Calculated properties

Compound, Space group, System, Theory, Result, expt.
D8m pentatungsten trisilicide, -, +0.8% biaxial strain in the (110) plane, r2SCAN meta-GGA, cell length a 9.635 Å; unit cell dimension c 4.974 Å; density 14.43 g/cc; average nearest-neighbor distance 2.520 Å; minimum distance from W to its nearest neighbors 2.486 Å; longest W–neighbour distance in the first coordination sphere 3.236 Å, "unstrained W5Si3 (I4/mcm): a = 9.6, c = 4.972 Å; unstrained W5Si3 (tetragonal, I4/mcm): density = 14.523 g/cm³"
monoclinic Ba2BiO6Ta, -, -1.5% uniaxial strain along [010], HSE06 hybrid DFT, cell length a 10.46 Å; length of lattice vector b 5.947 Å; unit cell dimension c 6.131 Å; density 8.108 g/cc; average nearest-neighbor distance 2.166 Å; minimum distance from Ta to its nearest neighbors 1.989 Å, -
Ni2Rh5, I4/mmm, at 8 GPa, GGA-PBEsol, cell length a 2.636 Å; unit cell dimension c 24.78 Å; density 12.19 g/cc; average nearest-neighbor distance 2.533 Å; minimum distance from Rh to its nearest neighbors 2.515 Å; longest Rh–neighbour distance in the first coordination sphere 2.652 Å, -
InMn2Rh3, P4/mmm, -1.6% uniaxial strain along [001], GGA-PBEsol, cell length a 3.069 Å; unit cell dimension c 9.069 Å; density 10.37 g/cc; average nearest-neighbor distance 2.620 Å; minimum distance from In to its nearest neighbors 2.742 Å; longest In–neighbour distance in the first coordination sphere 3.095 Å, -
Ba2HfO4, I4/mmm, +0.5% biaxial strain in the (110) plane, GGA-PBEsol, cell length a 4.138 Å; unit cell dimension c 13.40 Å; density 7.484 g/cc; average nearest-neighbor distance 2.237 Å; minimum distance from O to its nearest neighbors 2.069 Å; longest O–neighbour distance in the first coordination sphere 2.096 Å, -
S5TeTiW2, Cm, -, HSE06+D3, cell length a 16.07 Å; length of lattice vector b 3.246 Å; unit cell dimension c 7.471 Å; density 6.544 g/cc; average nearest-neighbor distance 2.415 Å; conventional-cell β 113.6 degrees, -
WAlO4, C2/m, -1.2% biaxial strain in the (001) plane, HSE06 hybrid DFT, cell length a 8.996 Å; length of lattice vector b 5.646 Å; unit cell dimension c 4.610 Å; density 7.803 g/cc; average nearest-neighbor distance 1.891 Å; minimum distance from Al to its nearest neighbors 1.883 Å, "WAlO4 (C2/m): a = 9.069, b = 5.705, c = 4.541 Å (X-ray diffraction, on the paper's own axes); unstrained WAlO4 (C2/m): density = 7.69 g/cm³ (single crystal)"
Cr2PdTe6, P-31m, at 8 GPa, GGA-PBEsol, cell length a 6.448 Å; unit cell dimension c 5.423 Å; density 8.301 g/cc; average nearest-neighbor distance 2.601 Å; minimum distance from Te to its nearest neighbors 2.592 Å; longest Te–neighbour distance in the first coordination sphere 2.668 Å, -
FeHf3, Cmcm, +1% biaxial strain in the (001) plane, r2SCAN meta-GGA, cell length a 3.251 Å; length of lattice vector b 10.93 Å; unit cell dimension c 8.658 Å; density 12.77 g/cc; average nearest-neighbor distance 2.565 Å; minimum distance from Hf to its nearest neighbors 2.548 Å, -
monoclinic tetrathiafulvalene (C6H4S4), -, +0.5% biaxial strain in the (001) plane, r²SCAN+D3(BJ), cell length a 7.292 Å; length of lattice vector b 3.914 Å; unit cell dimension c 13.63 Å; density 1.777 g/cc; average nearest-neighbor distance 1.307 Å; minimum distance from H to its nearest neighbors 1.080 Å, "C6H4S4 (P21/c): a = 7.364, b = 4.023, c = 13.922 Å (295 K, X-ray diffraction, on the paper's own axes)"
cadmium metaborate (CdB2O4), I4/m, -1.2% uniaxial strain along [001], HSE06 hybrid DFT, cell length a 6.053 Å; unit cell dimension c 4.001 Å; density 4.487 g/cc; average nearest-neighbor distance 1.580 Å; minimum distance from B to its nearest neighbors 1.472 Å; longest B–neighbour distance in the first coordination sphere 1.472 Å, -
Al8Ni3Rh3Ru2, P4/mmm, -, r2SCAN meta-GGA, cell length a 4.138 Å; unit cell dimension c 11.87 Å; density 7.375 g/cc; average nearest-neighbor distance 2.540 Å; minimum distance from Ni to its nearest neighbors 2.534 Å; longest Ni–neighbour distance in the first coordination sphere 2.542 Å, -